compound; symmetry; case; expt.; theory; remark; volume per atom [A^3/atom]
Sn6C5Ge; P3m1, #156; -; -; LDA; -; 17.4
ZrTiGe2Si2; F222, #22; -; -; MACE-MPA-0 (machine-learned potential); -; 16.1
CdMn3Te4; P-3m1, #164; 1.5 GPa; -; GGA-PBE; -; 24.2
NiAg3; P4/mmm; -1.5% uniaxial strain along [110]; -; LDA; -; 14.6
ordered SnS0.5Te0.5; P4/mmm, #123; -; -; rSCAN; -; 28.7
ZnB2CSi; Pmn21, #31; 3 GPa; -; PET-OMat-S (machine-learned potential); doubtful: it relaxed to a cell whose proportions differ from the given one's by over 8%; 12.2
Li7NbAs4; C2/c, #15; -; -; r²SCAN; -; 18.6
ordered Si0.5Ge0.5; R-3m, #166; -; -; GGA-PBEsol; -; 21.3
TaPtAl2; I4/mmm, #139; -; -; r²SCAN; -; 15.6
Si5Sn; R32, #155; -; -; PET-MAD-S 1.6 (machine-learned potential); -; 17.6
TaRuCu2; P4/mmm, #123; -; -; GGA-PBE; -; 14.0
CsRbGe2Br6; P4/mmm; -; -; SevenNet-0 (machine-learned potential); -; 34.4
LaNi2ZnSi; I4mm, #107; -; -; r²SCAN; -; 16.9
ZB indium(III) phosphide; -; biaxially strained by -1.5% in the (001) plane; unstrained InP (F-43m): volume = 25.27 Å³/atom (diffraction); SevenNet-0 (machine-learned potential); -; 26.0
Ga7BAs8; Pm, #6; -; -; MACE-MPA-0 (machine-learned potential); -; 22.5
Pr2Cr2Co15; C2/m; -; -; GGA-PBE; -; 13.0
ScLuO3; C2/m, #12; -; -; MACE-MPA-0+D3(BJ) (machine-learned potential); -; 12.0
AgIn; P4/mmm, #123; biaxially strained by +2.4% in the (001) plane; -; revPBE+D3(BJ); -; 20.0
HfZr2TaMo2; Imm2, #44; biaxially strained by +1.5% in the (001) plane; -; GGA-PBEsol; -; 19.2
ordered Ga0.5Al0.5N; P3m1, #156; P3m1-ordered, unlike-pair fraction 38%; -; GGA-PBEsol; -; 10.9
Rb2Fe3SnF12; R-3m, #166; -; -; PBE+U; -; 17.7
ε-triiron nitride; -; biaxially strained by +1% in the (11-20) plane; unstrained Fe3N (P6322): volume = 10.58 Å³/atom (diffraction); GGA-PBEsol; -; 9.8
gamma-tungsten(VI) oxide; -; -; volume = 13.22 Å³/atom (diffraction); PET-OMat-S (machine-learned potential); doubtful: the cell isn't fully relaxed; 14.3
InAl3P2As2; Pmm2, #25; -0.8% axial strain in the [100] direction; -; r²SCAN; -; 22.8
ordered Zr0.4Ti0.6N; I4/mmm, #139; biaxially strained by +0.75% in the (001) plane; -; RPBE; -; 11.1
ordered Ge1.5Si1.5N4; R3, #146; biaxially strained by +0.5% in the (0001) plane; -; MACE-MPA-0 (machine-learned potential); -; 10.8
Ba3HfO5; I4/mcm, #140; -; -; r²SCAN; -; 18.6
Ti2NbCAs2; P3m1, #156; -; -; GGA-PBEsol; -; 14.6
rock-salt scandium mononitride; -; biaxially strained by +2% in the (111) plane; unstrained ScN (Fm-3m): volume = 10.94 Å³/atom (diffraction); GGA-PBEsol; -; 11.5
MgS; P63mc; -1% biaxial strain in the (0001) plane; unstrained MgS (Fm-3m): volume = 17.61 Å³/atom (diffraction); LDA; -; 22.2
ZrRuN2; R-3m, #166; biaxially strained by +2% in the (0001) plane; -; PET-OMAD-S+D3(BJ) (machine-learned potential); -; 10.4
ordered Sn0.2Si0.8C; R3m, #160; -; -; GFN1-xTB (tight binding); -; 11.7